| crystal | symmetry | case | measured | theory | remark | result |
|---|---|---|---|---|---|---|
| FeI2 | C2/m | - | FeI2 (CdI2 type, P-3m1): ordered moment = 3.7 μB (for Fe) | HSE06 hybrid DFT | - | max. abs. magnetic moment per Fe atom (within atomic spheres) 3.64 μB |
| Fr$_{2}$CrS$_{2}$ | #72 | - | - | r²SCAN + SOC | - | orbital moment μ$_{L}$ of Cr for spins parallel to the c axis -0.018 μB |
| RhAsS | #29 | - | - | r2SCAN meta-GGA | signs depend on the cell's orientation | SHG coefficient d$_{33}$ -1.95 pm/V |
| VCo$_{2}$Ni$_{2}$ | #12 | - | - | r²SCAN + SOC | - | orbital moment μ$_{L}$ of V for spins parallel to [0.37 0 1] -0.019 μB; orbital moment μ$_{L}$ of Co for spins parallel to [0.37 0 1] 0.077 μB; orbital moment μ$_{L}$ of Ni for spins parallel to [0.37 0 1] 0.034 μB; V orbital moment for magnetization along [301] -0.007 μB; Co orbital moment for magnetization along [301] 0.068 μB; Ni orbital moment for magnetization along [301] 0.028 μB |
| Sc$_{2}$HfCo$_{3}$ | #123 | - | - | r²SCAN + SOC | - | orbital moment μ$_{L}$ of Hf for spins parallel to the c axis -0.032 μB; Sc orbital moment for magnetization along [110] -0.012 μB; Hf orbital moment for magnetization along [110] -0.022 μB |
| Ba$_{3}$HfF$_{10}$ | #63 | Hf-on-Ba antisite (HfBa), site 4c at 0 0.11 0.25 | - | r²SCAN with HSE06 band edges | - | (-/2-) defect level below the bottom of the conduction band 0.71 eV |
| CoIrGaAl | #216 | Mössbauer signal from 193Ir nuclei | - | r2SCAN meta-GGA | - | Mössbauer quadrupole splitting of iridium 0.12 mm/s; Ir-site V$_{zz}$ 0.79 ×10²¹ V/m²; η of the EFG at Ir 0.00 |
| TbBi$_{2}$O$_{4}$I | #123 | - | - | r2SCAN meta-GGA | - | hole polaron coupling constant (Froehlich alpha) 2.96; polaronic binding energy of a hole 121 meV; hole polaron effective mass 2.3 m₀ |
| YIrO$_{5}$ | #15 | (1 1 0) slab, terminated by a half layer of O, with O, O and Y beneath | - | r2SCAN meta-GGA | - | workfunction 6.3 eV |
| V$_{3}$Cr | #166 | - | - | r²SCAN + SOC | - | orbital moment μ$_{L}$ of Cr for spins parallel to the c axis -0.011 μB; local orbital moment on Cr for spin quantisation along the a axis -0.013 μB |
| NdIr$_{2}$B$_{2}$ | #70 | Mössbauer signal from 193Ir nuclei | - | r2SCAN meta-GGA | - | Mössbauer quadrupole splitting of iridium 3.48 mm/s; Ir-site V$_{zz}$ 21.8 ×10²¹ V/m²; η of the EFG at Ir 0.47 |
| FrRbAu$_{4}$P$_{2}$ | #119 | Mössbauer signal from 197Au nuclei | - | r²SCAN+rVV10 | - | Mössbauer quadrupole splitting of gold -6.69 mm/s; Au-site V$_{zz}$ -61.4 ×10²¹ V/m²; η of the EFG at Au 0.41 |
| MgCu$_{2}$ Laves phase | - | - | Debye temperature = 332 K (C15) | BLYP | - | longitudinal sound velocity 4.69 km/s; transverse sound velocity 2.31 km/s; θ$_{Debye}$ 311 K |
| CaIrAs | #198 | Mössbauer signal from 193Ir nuclei | - | r2SCAN meta-GGA | - | Mössbauer quadrupole splitting of iridium 3.41 mm/s; Ir-site V$_{zz}$ 22.1 ×10²¹ V/m²; η of the EFG at Ir 0.00 |
| orthorhombic BaF2 | Pnma | O on F's site, site 4c at 0.36 0.25 0.43, in the growth that favours it most | - | r²SCAN with HSE06 band edges | - | formation energy in the +2 charge state with the Fermi level at the valence band maximum -1.88 eV |
| FeGa$_{4}$Al | #140 | - | - | r²SCAN + SOC | - | magnetocrystalline anisotropy energy per unit volume 0.32 MJ/m³; E$_{MCA}$ 0.19 meV per magnetic atom; anisotropy field 3.8 T; dimensionless magnetic hardness (κ) 2.98; upper limit of the energy product 9 kJ/m³ |
| Cu4Ga3AlSe8 | P1 | - | - | GW (G₀W₀@r²SCAN) | - | calculated E$_{g}$ 1.6 eV |
| hP12-WB$_{2}$ | #194 | - | linear thermal expansion coefficient = 4.2 10⁻⁶/K (along c, 300 K, high-temperature X-ray powder diffraction) | r2SCAN meta-GGA | - | average linear thermal expansion coefficient at 100 K 1.8 ppm/°C; average linear thermal expansion coefficient at 200 K 3.5 ppm/°C; average linear thermal expansion coefficient at room temperature 4.8 ppm/°C; average linear thermal expansion coefficient at 400 K 5.6 ppm/°C; average linear thermal expansion coefficient at 500 K 6.1 ppm/°C; average linear thermal expansion coefficient at 700 K 6.6 ppm/°C |
| K$_{2}$Au$_{2}$PaTe$_{4}$ | #12 | - | - | r²SCAN+rVV10 | - | abs(C$_{Q}$) for Au 554 MHz; highest Au NQR frequency 281 MHz |
| Rh$_{8}$Pt$_{2}$Sn | #12 | - | - | r2SCAN meta-GGA | - | Pt-site V$_{zz}$ -1.67 ×10²¹ V/m²; η of the EFG at Pt 0.14 |
| La$_{2}$Au$_{2}$Si$_{3}$ | #63 | - | - | r2SCAN meta-GGA | - | Au-site V$_{zz}$ 10.2 ×10²¹ V/m²; η of the EFG at Au 1; abs(C$_{Q}$) for Au 135 MHz; highest Au NQR frequency 77.6 MHz |
| Na$_{3}$Cd$_{2}$OsO$_{6}$ | #12 | Mössbauer signal from 189Os nuclei | - | r2SCAN meta-GGA | - | nuclear quadrupole coupling constant of osmium -3.17 mm/s; Os-site V$_{zz}$ -4.45 ×10²¹ V/m²; η of the EFG at Os 0.27 |
| ScNiAs | #216 | - | - | r2SCAN meta-GGA | - | polaron-renormalized electron effective mass 0.96 m₀ |
| C$_{18}$H$_{32}$CdN$_{6}$O$_{8}$ | #5 | F on the O site (FO), site 4c at 0.07 0.29 0.31 | - | r²SCAN+rVV10 with HSE06 band edges | - | classical hole capture barrier (q = 0) 0.30 eV |
| RbAuI$_{6}$ | #2 | - | - | r²SCAN+rVV10 | - | Au-site V$_{zz}$ 13.1 ×10²¹ V/m²; η of the EFG at Au 0.56 |
| LaScNi$_{17}$ | #160 | - | - | r²SCAN + SOC | - | magnetocrystalline anisotropy energy per unit volume 0.51 MJ/m³; E$_{MCA}$ 0.044 meV per magnetic atom; anisotropy field 2.8 T; dimensionless magnetic hardness (κ) 1.77; upper limit of the energy product 40 kJ/m³ |
| MgZrTi | #129 | - | - | r2SCAN meta-GGA | - | average QTAIM charge of Ti 0.20 e |
| CaV$_{2}$O$_{5}$ | #59 | V 2p photoelectron line, reference: vanadium, in space group 229 | - | r2SCAN meta-GGA | - | binding energy below the valence band edge 514.08 eV; core-level shift 1.98 eV; screening correction to the initial-state core-level shift 0.50 eV |
| BaCoOsO$_{6}$ | #149 | - | - | r²SCAN+U | - | η of the EFG at Co 0.29 |
| K$_{2}$Ce$_{2}$InS$_{6}$ | #12 | - | - | HSE06 hybrid DFT | - | max. abs. magnetic moment per Ce atom (within atomic spheres) 0.99 μB |
| CoNi$_{2}$Zn | #123 | - | - | r2SCAN meta-GGA | - | elastic tensor component C$_{66}$ 52.7 GPa |
| La$_{2}$IrAu$_{3}$Ga$_{4}$ | #115 | - | - | r2SCAN meta-GGA | - | abs(C$_{Q}$) for Ir 172 MHz; highest Ir NQR frequency 86.1 MHz |